| Compound | Symmetry | System | Functional | Remark | Result | measured |
|---|---|---|---|---|---|---|
| monoclinic Al1 As3 Ga2 | Cm, monoclinic | - | r²SCAN | - | electron effective mass 0.09 electron masses | - |
| tetragonal P2 Pt5 Y2 | P4/mmm, tetragonal | - | PET-OMat-S (machine-learned potential) | - | shear modulus (Hill average) 38.75 GPa; Young's modulus (Hill average) 107.3 GPa; elastic constant C11 211.3 GPa; elastic constant C12 103.8 GPa; elastic constant C13 138.2 GPa; elastic constant C33 227.7 GPa | - |
| monoclinic Gd2 Mn2 O7 | C2/m, monoclinic | ε_[100] = -2.4%, uniaxial | PET-OMat-S (machine-learned potential) | - | energy relative to the unstrained cell 2.382 meV/atom; uniaxial stress, positive in tension -2.039 GPa | - |
| orthorhombic C3 Hf3 N1 Zr1 | Amm2, orthorhombic | - | LDA | doubtful: it includes the strain energy of another functional's geometry | formation energy -1.34 eV per atom | - |
| hexagonal Ge1 O6 Pb1 Te1 | P-6c2, hexagonal | - | r²SCAN | - | density 6.762 g/cm³; mean distance to the nearest neighbour 1.983 Å; lattice constant a 5.096 Å; lattice constant c 10.99 Å; mean distance from the Pb site to its 6 nearest neighbours 2.565 Å | - |
| trigonal Mo1 Si2 Ti3 | P-3m1, trigonal | - | r²SCAN | - | density of states within about 0.2 eV of the Fermi level 0.645 states/eV per atom | - |
| NpSb2 | Cmce | - | PBEsol+SOC | - | density of states within about 0.4 eV of the Fermi level 1.883 states/eV per atom; largest spin moment on one atom 3.223 μB; largest orbital moment on one atom, in size 3.291 μB | ordered moment = 1.9 μB (LaSb2 type, for Np) |
| Ta2WSi3C6 | P3m1 | - | vdW-DF3-opt1 | - | volume 12.0 Å³ per atom | - |
| tetragonal B2 Ce3 N3 Ni2 | I4/mmm, tetragonal | - | HISS | - | density of states within about 0.2 eV of the Fermi level 0.480 states/eV per atom | - |
| monoclinic As1 Mg1 P1 Si1 | C2, monoclinic | ordered, space group I212121 | ωB97X | - | calculated band gap 6.34 eV | - |
| α-Al4SiC4 | - | - | r²SCAN | - | volume 11.2 Å³ per atom | volume = 11.20 Å³/atom (298 K, diffraction) |
| HfPb | Cmcm | - | HSE | - | calculated band gap 0.00 eV | - |
| monoclinic Cu1 Ge1 S3 Y1 | P21/m, monoclinic | at the lattice parameters of YCuSnS3 | GGA-PBEsol | - | bulk modulus 38 GPa | - |
| trigonal Pd1 Ru1 | P-3m1, trigonal | - | BLYP | - | volume 15.4 Å³ per atom | - |
| Lu2Si2O7 | C2/m | at 3 GPa | WC | - | hole mass (harmonic mean over directions) 2.551 m_e | - |
| monoclinic Mn1 S3 Se3 Ti2 | Cm, monoclinic | - | PBEsol+DMFT | - | largest lasting moment of a d shell in the paramagnet 3.313 μB; largest instantaneous moment of a d shell 3.533 μB | - |
| tetragonal F4 In2 Sn1 | I4/mmm, tetragonal | - | evGW0@r2SCAN | - | calculated band gap 1.99 eV | - |
| trigonal Cr1 Mo2 O8 | P-3m1, trigonal | - | r2SCAN+rVV10 | - | density of states within about 0.4 eV of the Fermi level 0.298 states/eV per atom; spin polarisation near the Fermi level 99.65 %; largest spin moment on one atom 2.021 μB | - |
| monoclinic Ge5 Se1 Sn1 Te5 | Cm, monoclinic | ε_[001] = +3%, uniaxial | GGA-PBEsol | doubtful: the cells may differ in a second way, such as a distortion that only some of them made, so their differences needn't come from the stated change | volume 26.4 Å³ per atom | - |
| orthorhombic Ni1 Se2 | Pbca, orthorhombic | - | LDA | doubtful: it includes the strain energy of another functional's geometry | energy relative to the pyrite structure 2.4 meV/atom | - |
| orthorhombic Au1 Fe1 Pd3 | Cmcm, orthorhombic | at the lattice parameters of FePd3Cu | HSE | - | density of states within about 0.2 eV of the Fermi level 0.303 states/eV per atom; spin polarisation near the Fermi level -34.40 %; largest spin moment on one atom 3.785 μB | - |
| GaB4As3PSb | P1 | at 3 GPa | GGA-PBEsol | doubtful | electron effective mass 0.30 electron masses | - |
| Ru3Ir2Co7 | P3m1 | - | BEEF-vdW | - | magnetic moment 0.94 μB per atom | - |
| Cu4AlGa3Te8 | P1 | - | PET-OMAD-S+D3(BJ) (machine-learned potential) | - | lowest optical phonon at the zone centre (negative if imaginary) 30.41 cm⁻¹ | - |